Simulation summary

formula, symmetry, system, expt., functional, remark, result
NaMg2AlS4, "I-42m, #121", "(100) face, film 15.0 angstroms in thickness", -, BLYP, -, computed VBM–CBM gap 2.16 eV
Cr3NbTi2N6, P3m1, "neutral N vacancy (site 3 of 6), 48-atom cell", -, DFT-r2SCAN, -, average outward displacement of the defect's nearest neighbors 0.032 Å; max. displacement of host atoms 0.120 Å
Zr8Sn3SiGe4, Cm, -, -, PET-OMat-S (machine-learned potential), -, bulk modulus B_0 110 GPa
K2ScSbTe4, P2/m, -, -, DD-PBE0, -, computed VBM–CBM gap 1.60 eV
alpha-Nb2C, "Pnma, #62", -, -, AM05, -, DOS within ~0.4 eV of E_F 0.479 states/eV per atom
ZrMoSi, "Pnma, #62", -, -, DFT (LDA), doubtful: it includes the strain energy of another functional's geometry, formation energy -0.76 eV atom⁻¹
MgCd3Zn2S6, P31m, -, -, DFT-r2SCAN, -, volume 22.9 Å³ per atom
Nb3Si5C8, "P3m1, #156", -, -, PET-OMAD-S (machine-learned potential), -, formation energy 0.03 eV atom⁻¹
MgLa2CBi, P4/mmm, "Sn substituting for Mg, 1 in 6", -, PET-MAD-S 1.6 (machine-learned potential), -, ΔE_sub 0.61 eV
GdCo2Si2, I4/mmm, "neutral Co-on-Si antisite, 40-atom cell, from the pure elements", -, DFT-PBEsol, -, defect formation energy 2.42 eV
ZrOTe, "P4/nmm, #129", "Sb-on-Te substitution (SbTe), 1 out of 8", -, DFT-r2SCAN, doubtful: it includes the strain energy of another functional's geometry, ΔE_sub 1.52 eV
Ga4GeSb2Te, "I-42m, #121", -, -, r2SCAN+SOC, doubtful: the gap is so narrow that the bands may be inverted, hole eff. mass (directional harmonic avg.) 0.044 m_0
SrLa5Ag6, -, "(010)-cut slab, ~8 Å slab cut parallel to {110} of the cubic parent structure, with Au occupying the outermost Ag sites", -, DFT-HSE06, -, work function Φ 2.83 eV
Ca2ZrPbO6, R3, "Se substituting for O (site 1 of 2), 1 in 24", -, r2SCAN+rVV10, -, ΔE_sub 4.61 eV
Pt4NiCuAl9, "P1, #1", "neutral Al monovacancy (VAl) (site 5 of 9), 45 atoms per supercell, pure elements as reference", -, optB88-vdW, doubtful: it includes the strain energy of another functional's geometry, defect formation energy 2.25 eV
NaCN4H3O, "Pmma, #51", "P-on-C substitution (PC), 1 out of 4", -, DFT (LDA), -, total magnetization of the cell 1 Bohr magnetons; largest atomic spin magnetic moment 0.243 Bohr magnetons
Nb2O2F3, "C2/c, #15", "(001) face, film 8.1 angstroms in thickness", -, DFT-HSE06, -, work function Φ 3.58 eV
WRh, "Pmma, #51", -, -, PET-MAD-S 1.6 (machine-learned potential), -, volume 14.6 Å³ per atom
Hf2CoAu, P21/m, "(001) surface, 12.2 Å film", -, HISS, doubtful: it includes the strain energy of another functional's geometry, E_surf 1.78 J/m^2
Ba3Nb2S7, I4/mmm, -, -, DFT-HSE06, -, DOS within ~0.4 eV of E_F 0.223 states/eV per atom
KHTeOF4, "P21, #4", "neutral F monovacancy (VF) (site 3 of 4), 32 atoms per supercell, pure elements as reference", -, DFT-r2SCAN, -, defect formation energy 4.62 eV
Sb4O5Br2, "P21/c, #14", "Pb-on-Sb substitution (PbSb) (4-fold site), 12.5% Pb-doped", "undoped Sb4O5Br2 (P21/c): band gap = 3.4 eV (powder, UV-vis absorption edge)", r2SCAN+SOC, -, computed largest energy gap near the Fermi level 2.500 eV; computed energy of the lowest unoccupied state relative to the highest occupied state 0.000 eV
Ta2MoAlN2, "P4/nmm, #129", "Fe-on-Al substitution (FeAl), 1 out of 8", -, DFT-r2SCAN, doubtful, ΔE_sub -0.42 eV
Li6S2Se, "I4/mmm, #139", "(101) face, film 15.8 angstroms in thickness", -, DFT-PBEsol, -, ⟨d_NN⟩ 2.458 Å; slab thickness d between the centres of the outermost atoms 15.20 Å; shortest interatomic distance d_min 2.392 Å
ScCo6Ge4Si2, "P6/mmm, #191", -, -, DFT-r2SCAN, -, lattice parameter a 4.957 Å; length of lattice vector c 7.594 Å; crystallographic density D_x 7.658 g/cm³; ⟨d_NN⟩ 2.376 Å; shortest interatomic distance d_min 2.333 Å
Ta2Nb3C2N3, "P3m1, #156", "neutral C interstitial (C_i), 40 atoms per supercell, pure elements as reference", -, r2SCAN-L, doubtful: it includes the strain energy of another functional's geometry, defect formation energy 1.04 eV
LaRhGa4Si2, "P4/mmm, #123", -, -, rev-vdW-DF2, doubtful: it includes the strain energy of another functional's geometry, formation energy -0.46 eV atom⁻¹
TiTaMo2, "P4mm, #99", -, -, PET-OMat-S (machine-learned potential), -, softest optical mode frequency at q = 0 (negative if unstable) 114.0 1/cm
TiRh5Zn2, "I4/mmm, #139", -, -, DFT-PBEsol, -, softest optical mode frequency at q = 0 (negative if unstable) 133.5 1/cm
Co2NiAl4, "R3m, #160", "(11-20) face, film 5.4 angstroms in thickness", -, DFT-HSE06, -, DOS within ~0.2 eV of E_F 0.228 states/eV per atom; spin polarisation of the electronic states near the Fermi level 23.96 %; largest atomic spin magnetic moment 1.815 Bohr magnetons
Cs4CdNi3F12, "R-3m, #166", "Pt-on-Ni substitution (PtNi) (site 1 of 2), 1 out of 6", -, DFT-HSE06, -, computed largest energy gap near the Fermi level 3.754 eV; computed energy of the lowest unoccupied state relative to the highest occupied state 3.754 eV; total magnetization of the cell 12 Bohr magnetons; largest atomic spin magnetic moment 1.786 Bohr magnetons
CdHgZn3Se5, Cm, -, -, mTASK, -, strong-absorption onset (α = 10 μm⁻¹) 3.333 eV; optical reflectivity at a wavelength of 589 nm 19.65 %; real part of the complex refractive index at 589 nm 2.570; real part of the complex refractive index at 193 nm 2.620; k at 193 nm 0.949